Calculated properties

compound  symmetry  system  measured  functional  remark  result
Ni3Cu3In2  Pmm2  -  -  LDA  -  density of states within about 0.2 eV of the Fermi energy 0.499 states/eV per atom
CuAl2  I4/mmm  -  CuAl2 (I4/mcm): volume 14.96 Å³/atom (diffraction)  PET-OMat-S (machine-learned potential)  -  volume per atom 14.5 Å³ per atom
beta-tungsten monoboride  -  -  WB (I41/amd): volume 10.27 Å³/atom (diffraction)  PBE  -  volume per atom 10.5 Å³ per atom
NbCu  P63/mmc  -  -  r²SCAN  -  computed band gap E_g 0.00 eV
SnSiC2  P3m1  -  -  r²SCAN  -  computed smallest direct gap 2.303 eV
WVS2Te2  P-6m2  -  -  PBE+D3(BJ)  -  density of states within about 0.2 eV of the Fermi energy 0.385 states/eV per atom; spin polarization around the Fermi energy -35.25 %; largest on-site spin moment 0.645 μB
γ-GaSe  R3m  -  -  PBE+D3(BJ)  -  frequency of the lowest Γ-point optical mode (negative values denote imaginary frequencies) 53.56 cm⁻¹
4H-zinc sulfide  -  started as P63mc (form 2)  -  Stillinger-Weber (force field)  -  elastic constant C44 20.59 GPa; ΔE relative to P63mc (form 1) 0.00 meV per atom
antimony trisulfide (Sb2S3)  R-3m  -0.5% biaxial strain in the (0001) plane  -  r2SCAN0+D4  doubtful: it includes the strain energy of another functional's geometry  elastic strain energy -0.263 meV per atom
Rh4SnAs  R-3m  -  -  r2SCAN+rVV10  -  computed band gap E_g 0.00 eV
In3GaP4  P-43m  -  -  PBEsol  -  isotropic Poisson ratio (VRH) 0.283; H_V (empirical estimate) 5.395 GPa; polycrystalline P-wave velocity 5.039 km/s; polycrystalline shear wave velocity 2.772 km/s; Θ_D (elastic) 318.8 K
Cd4S3Se  P3m1  -  -  PET-OMAD-S+D3(BJ) (machine-learned potential)  -  G_Hill 14.54 GPa; Hill-averaged Young's modulus 40.49 GPa; elastic constant C11 83.69 GPa; elastic constant C12 56.41 GPa; elastic constant C13 47.17 GPa; elastic constant C33 94.83 GPa
Sc2Nb2CN3  R-3m  -3% biaxial strain in the (0001) plane, other dimensions held  -  LDA  -  density of states within about 0.2 eV of the Fermi energy 0.348 states/eV per atom
B2 LiMg  Pm-3m  -  -  r2SCAN+D3(BJ)  -  elastic constant C44 31.67 GPa; isotropic Poisson ratio (VRH) 0.223; polycrystalline P-wave velocity 6.324 km/s; polycrystalline shear wave velocity 3.774 km/s; Θ_D (elastic) 461.4 K
NiSc  Pm-3m  +3% biaxial strain in the (001) plane, other dimensions held  -  r²SCAN  -  frequency of the lowest Γ-point optical mode (negative values denote imaginary frequencies) 176.1 cm⁻¹
Ge5HfN8  Pm  -  -  PET-OMat-S (machine-learned potential)  -  formation energy per atom -0.29 eV atom⁻¹
CdHgTe2  P3m1  -2% uniaxial strain along [11-20]  -  PBEsol  -  volume per atom 34.0 Å³ per atom
Sr2ZrPbO6  Fm-3m  -  -  optB88-vdW  -  hole conductivity effective mass (directional harmonic mean) 1.305 m0
zirconium trisulfide (ZrS3)  P21/m  -  -  GFN1-xTB (tight binding)  doubtful: it relaxed to a cell whose proportions differ from the given one's by over 8%  volume per atom 18.9 Å³ per atom
2H-copper aluminum oxide  P63/mmc  -  volume 9.99 Å³/atom (diffraction)  LDA  -  volume per atom 9.6 Å³ per atom
YAlO3  C2/m  -  -  MACE-MPA-0+D3(BJ) (machine-learned potential)  -  frequency of the lowest Γ-point optical mode (negative values denote imaginary frequencies) -228.4 cm⁻¹
TiCrC  P3m1  on the lattice of TiWC  -  optB88-vdW  -  net magnetization 0.24 Bohr magnetons per atom
1T-hafnium disulfide  P-3m1  -  -  rev-vdW-DF2  -  volume per atom 21.9 Å³ per atom
RbNdTe2  R-3m  -  -  PBEsol  -  formation energy per atom -1.33 eV atom⁻¹